Computed values

| Crystal | Symmetry | System | Theory | Remark | Result | lab value |
|---|---|---|---|---|---|---|
| CdO | R3m | -2% uniaxial strain along [0001] | DFT (r2SCAN) | - | cell volume per atom 16.2 Å^3/atom | unstrained CdO (Fm-3m): volume 12.94 Å³/atom (diffraction) |
| Ga3Bi3Te4Se2 | P-1 | - | r2SCAN+SOC | doubtful: it includes the strain energy of another functional's geometry | formation enthalpy -0.20 eV per atom | - |
| AlSc4Zr | P4/mmm | - | MACE-MPA-0 (machine-learned potential) | - | formation enthalpy -0.14 eV per atom | - |
| Hf2SnSSe5 | P3m1 | +0.8% uniaxial strain along [11-20] | r2SCAN+D3(BJ) | - | cell volume per atom 25.3 Å^3/atom | - |
| Mg2ZrO4 | Imma | - | DFT (r2SCAN) | without LO-TO splitting | highest Γ-point phonon frequency 673 1/cm | - |
| Ga5InP3Sb3 | P3m1 | -3% biaxial strain in the (11-20) plane | DFT (r2SCAN) | - | wavenumber of the lowest-lying optical phonon at the Brillouin zone centre (negative if imaginary) 24.89 1/cm | - |
| paramontroseite VO2 | Pnma | +2.4% biaxial strain in the (010) plane, other dimensions held | DFT (r2SCAN) | without LO-TO splitting | highest Γ-point phonon frequency 594 1/cm | unstrained VO2 (low-temperature phase, P21/c): highest zone-centre phonon 710 cm⁻¹ (infrared-active, E perpendicular to a_m, infrared spectroscopy) |
| Zn2Ba2OSe2F2 | I4/mmm | - | SevenNet-l3i5 (machine-learned potential) | without LO-TO splitting | highest Γ-point phonon frequency 285 1/cm | - |
| SrClBr | P21/m | - | DFT (r2SCAN) | - | orientationally averaged electronic relative permittivity ε_r,∞ 2.806; n_∞ (orientational average) 1.675 | - |
| IrLaYSr2 | P4/mmm | - | BLYP | - | cell volume per atom 39.7 Å^3/atom | - |
| cubic MgSiO3 perovskite | - | - | MS-PBEl | - | cell volume per atom 8.7 Å^3/atom | MgSiO3 (Pbca): volume 10.41 Å³/atom (diffraction) |
| Al2Ag3La | Cmmm | - | PET-MAD-S 1.6 (machine-learned potential) | - | cell volume per atom 20.0 Å^3/atom | Al2Ag3La (P6/mmm): volume 20.21 Å³/atom (diffraction) |
| Au4Pb4Bi3Sb | P-43m | - | DFT-PBEsol | - | bulk modulus B_0 69 GPa | - |
| In3AlN3P | P3m1 | - | SOGGA | - | formation enthalpy -0.16 eV per atom | - |
| NbTaSrBaO7 | P1 | - | DFT (r2SCAN) | - | calculated density 4.860 g/cc; nearest-neighbor distance averaged over all atoms 1.969 Å; unit-cell parameter a 5.595 Å; b 6.373 Å; lattice parameter c 6.402 Å; average bond length from Sr to its 6 closest atoms 2.520 Å | - |
| Au3SbSeTe3 | R3m | - | DFT-PBEsol | - | wavenumber of the lowest-lying optical phonon at the Brillouin zone centre (negative if imaginary) 23.79 1/cm | - |
| TaZr2SiC4 | P3m1 | +1.5% biaxial strain in the (11-20) plane | DFT (r2SCAN) | without LO-TO splitting | highest Γ-point phonon frequency 726 1/cm | - |
| Ni2TiMg | Fm-3m | on the lattice of MgZrNi2 | DFT (r2SCAN) | - | nearest-neighbor distance averaged over all atoms 2.688 Å; average of the 8 shortest interatomic distances from the Ti site 2.688 Å | - |
| half-Heusler TiPtSn | F-43m | - | DFT (LDA) | - | cell volume per atom 18.9 Å^3/atom | volume 19.48 Å³/atom (diffraction) |
| Al2SbBi | P-4m2 | - | DFT-PBEsol | - | cell volume per atom 30.5 Å^3/atom | - |
| ordered La3As1.5P0.5 | Cm | +1.5% uniaxial strain along [100] | hybrid DFT (HSE06) | - | density of states within about 0.2 eV of the Fermi energy 0.485 states/eV per atom; energy relative to the unstrained structure 1.251 meV/atom; axial stress under uniaxial loading (tensile positive) 0.772 GPa | - |
| Zn2Ag4ScYSr2 | C222 | - | r2SCAN+rVV10 | - | formation enthalpy -0.17 eV per atom | - |
| Pb2Pd | I4/mcm | - | HSE12s | - | wavenumber of the lowest-lying optical phonon at the Brillouin zone centre (negative if imaginary) 53.22 1/cm | - |
| SrSbAs | P3m1 | on the lattice of BaSbAs | optB88-vdW | - | density of states within about 0.2 eV of the Fermi energy 0.262 states/eV per atom | - |
| Ga3AlPBiAs2 | Pm | - | DFT-PBEsol | - | formation enthalpy -0.22 eV per atom | - |
| AuZr2B2 | Cmmm | - | MS0 | - | density of states within about 0.2 eV of the Fermi energy 0.457 states/eV per atom | - |
| AlGaS2 | Cm | - | rVV10 | - | electron band mass 0.34 m_0 | - |
| InGaNBi | Pm | - | PBEsol+D3(BJ) | - | density of states within about 0.2 eV of the Fermi energy 0.215 states/eV per atom | - |
| GaAuTe2 | I-42d | - | r2SCAN+SOC | - | cell volume per atom 30.0 Å^3/atom | - |
| In2GaAlO6 | P-6m2 | +0.8% biaxial strain in the (0001) plane | mTASK | - | calculated bandgap energy 3.51 eV | - |
| CrAu5 | P2/m | - | MACE-MPA-0 (machine-learned potential) | not the ground state | cell volume per atom 17.8 Å^3/atom | - |
| FeLiF6 | R-3 | +3.6% shear strain between [0001] and [11-20] | hybrid DFT (HSE06) | - | net spin moment 0.38 μB per atom | - |